Simulation summary

Compound, Space group, Functional, Calculated band gap [eV], measured
KVO3 (potassium vanadium oxide), Pbcm, hybrid DFT (HSE06), 4.79, "band gap 3.1 eV (powder, 295 K, diffuse reflectance)"
Ti2Si (titanium silicide), I4/mmm, DFT (PBEsol), 0.00, -